{"compound": "CaMg7O8", "space_group": "P3m1", "method": "GGA-PBEsol", "εs": 6.6}
{"compound": "CdMg3SSeTe2", "space_group": "No. 8", "system": "3 GPa", "method": "GGA-PBEsol", "εs": 8.1}
{"compound": "Al4CO4", "space_group": "Cmc21", "system": "+2% uniaxial strain along [010], other dimensions held", "method": "GGA-PBEsol", "εs": 6.3}
{"compound": "platinum dinitride (PtN2)", "space_group": "No. 205", "system": "uniaxial [001] strain of +0.75%", "method": "GGA-PBEsol", "εs": 19.9}
{"compound": "CsHO", "space_group": "No. 36", "system": "(001)-plane biaxial strain: +1.5%", "method": "r²SCAN", "εs": 12.1}
{"compound": "Rb4SeTe", "space_group": "No. 166", "method": "r²SCAN+D3(BJ)", "εs": 5.5}
{"compound": "K2SnSe3", "space_group": "P-1", "method": "GGA-PBEsol", "εs": 8.9}
{"compound": "IrCsTe2", "space_group": "No. 194", "method": "GGA-PBEsol", "remark": "doubtful", "εs": 15.2}
{"compound": "BiLi2NaI6", "space_group": "No. 146", "system": "(0001)-plane biaxial strain: -1.5%", "method": "GGA-PBEsol", "εs": 11.9}
{"compound": "RbInS2", "space_group": "I-4m2", "method": "GGA-PBEsol", "εs": 10.1}
{"compound": "AlLiS2O8", "space_group": "No. 12", "method": "r²SCAN", "εs": 15.6}
{"compound": "BaSr3SbBr5", "space_group": "Imm2", "system": "-1.6% biaxial strain in the (010) plane", "method": "r²SCAN", "εs": 8.2}
{"compound": "GaAgCs2F6", "space_group": "No. 225", "method": "r²SCAN", "εs": 7.5}
{"compound": "sodium tetrafluoroaurate(III) (NaAuF4)", "space_group": "No. 12", "method": "r²SCAN", "εs": 4.1}
{"compound": "sodium hydride (NaH)", "space_group": "No. 160", "method": "r²SCAN", "εs": 9.1}
{"compound": "SrClBr", "space_group": "No. 11", "method": "r²SCAN", "εs": 5.8}
{"compound": "Zn3MgS4", "space_group": "No. 6", "method": "GGA-PBEsol", "εs": 8.4}
{"compound": "ScAsS3Se", "space_group": "No. 1", "method": "r²SCAN", "remark": "doubtful", "εs": 16.6}
{"compound": "Sr3Ba3P3ICl2", "space_group": "No. 8", "method": "GGA-PBEsol", "remark": "doubtful", "εs": 15.9}
{"compound": "Ga2Li2S3Se", "space_group": "No. 5", "system": "sheared by +2.25% between the [001] and [010] axes", "method": "GGA-PBEsol", "εs": 8.1}
{"compound": "germanium(IV) oxide (GeO2)", "space_group": "No. 61", "system": "at the lattice parameters of TiO2", "experiment": "unstrained GeO2 (P42/mnm): static permittivity 14.5 (single crystal, in the basal plane, infrared reflectance)", "method": "r²SCAN", "εs": 19.1}
{"compound": "Ba3B2Sn3O12", "space_group": "P-62m", "method": "GGA-PBEsol", "εs": 14.5}
{"compound": "zinc monoselenide (ZnSe)", "space_group": "No. 156", "system": "(0001)-plane biaxial strain: +2%", "experiment": "unstrained ZnSe (zincblende, F-43m): static permittivity 9.2", "method": "GGA-PBEsol", "remark": "doubtful", "εs": 10.6}
{"compound": "CaMg2H6", "space_group": "P4/mmm", "system": "+0.8% biaxial strain in the (110) plane", "method": "r²SCAN", "εs": 12.7}